First-principles data

| Crystal | Space group | Case | Functional | Volume per atom [Å³ per atom] | experiment |
|---|---|---|---|---|---|
| hexagonal SiGe | P6_3/mmc, No. 194 | - | LDA | 21.1 | - |
| LaFe2BiO6 | R32 | - | PBEsol | 11.2 | - |
| tetragonal Al3SbAs2 | I-4m2, No. 119 | - | PBEsol | 24.9 | - |
| SnGeSi4O12 | C2 | -1% biaxial strain in the (001) plane | PBE | 14.0 | - |
| orthorhombic Ru3Rh intermetallic | Pmm2, No. 25 | - | BLYP | 14.6 | - |
| cubic Au4PF | P-43m, No. 215 | - | PBEsol | 21.9 | - |
| tetragonal silver gold antimonide (AgAu2Sb2) | I4/mmm, No. 139 | - | PBEsol | 22.2 | - |
| monoclinic titanium aluminum silicide (Ti4AlSi3) | Pm, No. 6 | -2.4% (010) biaxial strain | MACE-MPA-0 (machine-learned potential) | 14.8 | - |
| monoclinic SnGeSi2O8 | P2/m, No. 10 | +1.2% (001) biaxial strain | rigid-ion Morse (force field) | 9.6 | - |
| InAl3As4 | Cm | +1% uniaxial strain along [001] | SevenNet-l3i5+D3(BJ) (machine-learned potential) | 24.3 | - |
| monoclinic AuZn2SbO4 | P2/m, No. 10 | - | MACE-MPA-0 (machine-learned potential) | 14.6 | - |
| Eu2Ag5Al5 | Pmmm | - | PBE+U | 20.5 | - |
| t-selenium | - | at p = 1 GPa | r2SCAN | 26.8 | Se (P3121) at ambient pressure: volume = 27.26 Å³/atom (diffraction) |
| NaSbBr2Cl2 | Pm | - | PET-MAD-S 1.6+D3(BJ) (machine-learned potential) | 29.2 | - |
| trigonal silver bismuth selenide | P3m1, No. 156 | - | PBE+D3(BJ) | 30.8 | AgBiSe2 (R-3m): volume = 24.77 Å³/atom (diffraction) |
| BaAl2ZrO6 | P4/mmm | - | PBEsol | 10.4 | - |
| 8H-silicon carbide | P6_3mc, No. 186 | initially P63mc | non-SCC DFTB (tight binding) | 10.5 | volume = 10.34 Å³/atom (8-layer polytype, diffraction) |
| hexagonal hafnium niobium nitride (HfNb5N6) | P-6m2, No. 187 | - | PET-MAD-S 1.6 (machine-learned potential) | 10.8 | - |
| alpha-LiSiNO | - | -3.6% [010] uniaxial strain | PET-OMAD-S (machine-learned potential) | 9.6 | - |
| trigonal SnAs2CSe5 | P3m1, No. 156 | - | rev-vdW-DF2 | 21.5 | - |
| CdHg3Zn2O6 | P3m1 | - | PBEsol | 15.0 | - |
| monoclinic zirconium tantalum silicide (ZrTaSi4) | P2, No. 3 | - | r2SCAN | 15.4 | - |
| orthorhombic tantalum germanide (Ta3Ge5) | Pmmm, No. 47 | - | PBE | 17.1 | - |
| hexagonal Cu6Ir3Pt intermetallic | P-6m2, No. 187 | at p = 8 GPa | PBE+D3(BJ)-ATM | 12.6 | - |
| monoclinic SnSSe | Cm, No. 8 | - | PBE+D3(BJ) | 24.1 | - |
| trigonal MoFeNi intermetallic | P3m1, No. 156 | - | PBEsol | 12.5 | - |
| monoclinic titanium iridium cobalt silicide (TiIrCo2Si4) | Pm, No. 6 | at p = 16 GPa | PBEsol | 11.5 | - |
| hexagonal niobium sulfide (Nb3S4) | P6_3/m, No. 176 | - | vdW-DF | 20.3 | - |
| rhombohedral indium gallium aluminum oxide (InGaAl2O6) | R3, No. 146 | - | SevenNet-l3i5 (machine-learned potential) | 10.1 | - |
| face-centered cubic indium | - | - | LDA | 24.4 | In (I4/mmm): volume = 26.14 Å³/atom (diffraction) |
| cubic Sn2AuIn intermetallic | Fm-3m, No. 225 | - | PBE | 24.9 | - |
| rhombohedral scandium aluminum nitride (Sc3AlN4) | R-3m, No. 166 | -2% [11-20] uniaxial strain | PBEsol | 10.4 | - |